Calculated properties

[DFT-PBEsol] In₅AlN₆ [P3m1]: elastic tensor component C44 = 50.63 GPa, Voigt-Reuss-Hill Poisson ratio ν_VRH = 0.322, calculated Vickers hardness (empirical relation) = 8.736 GPa, vL (polycrystal) = 5.831 km s⁻¹, aggregate shear-wave velocity VS = 2.988 km s⁻¹, Debye temperature (elastic) = 407.4 K
[rigid-ion Morse (force field)] Zr₃GeO₈ [Pmmm]: Hill shear modulus = 110.9 GPa, Young's modulus E in the Hill approximation = 292.4 GPa, Voigt-Reuss-Hill Poisson ratio ν_VRH = 0.318, vL (polycrystal) = 8.729 km s⁻¹, aggregate shear-wave velocity VS = 4.509 km s⁻¹, Debye temperature (elastic) = 655.9 K
[DFT-r2SCAN] Ca₃H₂I₄ [I4/mmm], under 3 GPa pressure: volumetric change = -13.76 %
[DFT-r2SCAN] MoRu₃ [P3m1], +3% [0001] uniaxial strain: average strain perpendicular to the loading direction = -0.637 %
[PET-MAD-S 1.6 (machine-learned potential)] SrMgSe₂ [R3̄m]: elastic tensor component C44 = 37.31 GPa
[BLYP] TiZrMo4 [F-43m], at 10 GPa: density of states N(E) averaged over approximately EF ± 0.2 eV = 0.594 states/eV per atom
[DFT-PBEsol] PbZrO₃ [Amm2]: CBM effective mass = 0.33 m₀
[DFT-r2SCAN] Ga4PAs3 [Amm2], +1.5% biaxial strain in the (001) plane: CBM effective mass = 0.07 m₀ [experiment: GaP0.25As0.75 (alloy, F-43m): electron mass = 0.15 m_e (5.7e+18 carriers per cm³, 300 K, n-type, reflectivity and Faraday rotation)]
[vdW-DF-cx] TiVCl₆ [P3̄1m]: magnetization M = 0.24 Bohr magnetons per atom
[DFT-PBE] Co₃Ag₂Cu [P3m1], ε_biax = -1.6% in the (0001) plane: a-axis length = 2.630 Å, unit-cell parameter c = 26.54 Å, volumetric mass density = 9.532 g/cm^3, ⟨dNN⟩ = 2.537 Å, smallest first-neighbour distance of silver = 2.630 Å, largest Ag–ligand distance in the first coordination shell = 2.808 Å
[DFT-PBEsol] Cd₃SnS₄ [Cmmm]: density of states N(E) averaged over approximately EF ± 0.2 eV = 0.144 states/eV per atom
[DFT-PBE] Fe₃Au [Pm3̄m]: elastic tensor component C44 = 92.75 GPa, largest on-site spin moment = 2.721 Bohr magnetons, Voigt-Reuss-Hill Poisson ratio ν_VRH = 0.357, vL (polycrystal) = 4.208 km s⁻¹, aggregate shear-wave velocity VS = 1.985 km s⁻¹, Debye temperature (elastic) = 278.9 K
[DFT-PBE] 21R-SiC, +4.5% strain along the [11̄00] axis, no transverse cell relaxation: calculated band gap Eg = 1.57 eV [experiment: unstrained SiC (21R, R3m): band gap = 2.86 eV (4.2 K, indirect, exciton gap (exciton binding energy not added))]
[GW (G0W0@PBE)] hexagonal LiO, +1.6% [112̄0] uniaxial strain: calculated lowest direct band-gap energy E_dir = 5.067 eV [experiment: unstrained LiO (P63/mmc): optical gap = 3.0 eV (powder, 295 K, UV/Vis diffuse reflectance)]
[DFT (LDA)] ReMoSe4 [P-6m2]: density of states N(E) averaged over approximately EF ± 0.2 eV = 0.550 states/eV per atom
[SevenNet-0 (machine-learned potential)] CoPtNi2Si4 [Pm]: formation energy from the elements = -0.56 eV/atom
[DFT-PBE] MnCoPt₃Ni₃ [P4̄m2]: volume = 13.2 Å3/atom
[rev-vdW-DF2] PbHfCSn [P3m1]: calculated band gap Eg = 0.00 eV
[PBE+U] Gd₂PtIn₈ [P4/mmm]: a-axis length = 4.723 Å, unit-cell parameter c = 12.19 Å
[PBE+D3(BJ)] GaB₃N₂P₂ [Imm2], ε_biax = +1.6% in the (010) plane: volume = 14.3 Å3/atom
[DFT-PBE] KBiHf₂O₆ [Pmm2]: calculated band gap Eg = 3.20 eV
[DFT-PBEsol] Ru₂CuNi [Pmmm], ε_biax = +1.5% in the (001) plane: volume = 12.4 Å3/atom
[DFT-PBEsol] FeNi3 [Cmmm]: magnetization M = 1.13 Bohr magnetons per atom [experiment: FeNi3 (Cu3Au type, Pm-3m): saturation moment per atom = 1.2 μB (ordered, approximate)]
[PBE+D3(BJ)] SnSbF [P6̄m2], under 2 GPa pressure: volume = 19.9 Å3/atom